DFT results

| compound | symmetry | system | expt. | functional | remark | result |
|---|---|---|---|---|---|---|
| WSSe | P3m1 | - | - | optB88-vdW | doubtful: it includes the strain energy of another functional's geometry | energy relative to the P-6m2 ordering -4.379 meV atom⁻¹ |
| Zr<sub>2</sub>Ag | I4/mmm | at p = 3 GPa | Zr2Ag (I4/mmm) at ambient pressure: volume 21.08 Å³/atom (diffraction) | PET-OMAD-S (machine-learned potential) | - | average volume per atom 19.9 Å³/atom |
| Sr<sub>2</sub>OBr<sub>2</sub> | Cmmm | lattice fixed to that of Sr<sub>2</sub>OCl<sub>2</sub> | - | LAK | - | directionally averaged hole effective mass (harmonic mean) 1.456 mₑ |
| trigonal tellurium | - | -2.25% isotropic strain within the (0001) plane | unstrained Te (crystalline tellurium, P3121): highest zone-centre phonon 142 cm⁻¹ (Raman scattering) | rVV10 | without LO-TO splitting | highest Γ-point phonon frequency 121 cm-1 |
| CdZnSSe | Cm | (010) in-plane biaxial strain of +3%, no out-of-plane cell relaxation | - | Stillinger-Weber (force field) | - | elastic strain energy 20.59 meV atom⁻¹; mean biaxial stress (tension positive) 4.412 GPa |
| HfZrCN | Cm | - | - | GGA-PBEsol | - | average DOS within approximately ±0.4 eV of the Fermi level 0.241 states/eV per atom; energy per atom referenced to the P2/m-ordered phase with 25% unlike pairs -0.032 meV atom⁻¹ |
| BiSbSeTe<sub>2</sub> | Cm | under uniaxial strain of -2.4% in the [100] direction | - | PET-MAD-S 1.6+D3(BJ) (machine-learned potential) | - | elastic strain energy 1.449 meV atom⁻¹; σ (uniaxial, tension positive) -0.601 GPa |
| CdI2-type tin(IV) selenide | - | - | smallest direct gap 1.62 eV (CdI2 type (C6), direct transition, optical absorption) | PBEsol0 | - | computed direct band gap 2.006 eV |